Computed values

Formula & Symmetry & Method & Result & measured \\
\hline
FeTiO3 & Cc & r2SCAN+U & calculated smallest direct gap 1.77 eV & - \\
chalcopyrite MgGeAs2 & - & HSE06 & calculated smallest direct gap 1.57 eV & - \\
Ba2Mn2Bi2O & P63/mmc & r2SCAN & calculated smallest direct gap 1.25 eV & - \\
Bi2Sb2Te3Se3 & R3m & HSE06 & calculated smallest direct gap 0.56 eV & - \\
Tl2GeSe3 & P-1 & HSE06 & calculated smallest direct gap 1.98 eV; bandgap calculated with spin–orbit coupling (SOC) 1.71 eV & band gap 1.7 eV (triclinic) \\
Li2Se2 & P63/mmc & HSE06 & calculated smallest direct gap 1.12 eV; bandgap calculated with spin–orbit coupling (SOC) 0.97 eV & - \\
Si2BP & I-42d & r2SCANh & calculated smallest direct gap 1.00 eV; volumetric mass density 2.69 g/cm^3; ΔE vs. competing phases 40 meV atom⁻¹ & - \\
SiAs4Se8 & C222 & HSE06 & calculated smallest direct gap 2.35 eV & - \\
Cu3NbTe2Se2 & Cmm2 & HSE06 & calculated smallest direct gap 2.19 eV & - \\
YMoN3 & C2/c & HSE06 & calculated smallest direct gap 3.20 eV; bandgap calculated with spin–orbit coupling (SOC) 3.01 eV; volumetric mass density 5.02 g/cm^3; ΔE vs. competing phases 1 meV atom⁻¹ & - \\
Y4Al4O11 & P1 & HSE06 & calculated smallest direct gap 3.00 eV; bandgap calculated with spin–orbit coupling (SOC) 2.76 eV & - \\
BaHf4N6 & Cmcm & HSE06 & calculated smallest direct gap 1.20 eV & - \\
CaBi2Te4 & R-3m & HSE06 & calculated smallest direct gap 1.25 eV & - \\
C4N6 & Cmce & HSE06 & calculated smallest direct gap 3.23 eV; volumetric mass density 1.20 g/cm^3; ΔE vs. competing phases 735 meV atom⁻¹ & - \\
wurtzite InP & P63mc & HSE06 & calculated smallest direct gap 1.44 eV; volumetric mass density 4.71 g/cm^3; ΔE vs. competing phases -255 meV atom⁻¹ & InP (F-43m): density 4.79 g/cm³ (300 K); InP (P63mc): band gap 1.42 eV (nanostructure, 300 K, photoluminescence) \\
Zr3SiO8 & I-42m & HSE06 & calculated smallest direct gap 5.88 eV & - \\
CsAsF4 & P21 & PBE0 & calculated smallest direct gap 7.04 eV; volumetric mass density 3.54 g/cm^3; ΔE vs. competing phases -30 meV atom⁻¹ & - \\
K2PtS2 & Immm & HSE06 & calculated smallest direct gap 3.09 eV & - \\
Bi3Se4Br & C2/m & HSE06 & calculated smallest direct gap 1.60 eV & - \\
MgHg2Te3 & Imm2 & r2SCAN & calculated smallest direct gap 0.58 eV & - \\
Hf2ZrN4 & Pnma & HSE06 & calculated smallest direct gap 0.72 eV & - \\
monazite-type SrCrO4 & - & r2SCANh & calculated smallest direct gap 4.07 eV; volumetric mass density 3.96 g/cm^3; ΔE vs. competing phases -141 meV atom⁻¹ & density 3.9 g/cm³ (monoclinic, 288 K) \\
NaAg3O2 & Ibam & r2SCAN & calculated smallest direct gap 0.94 eV & - \\
perovskite GdScO3 & - & HSE06 & calculated smallest direct gap 6.18 eV; bandgap calculated with spin–orbit coupling (SOC) 6.16 eV & - \\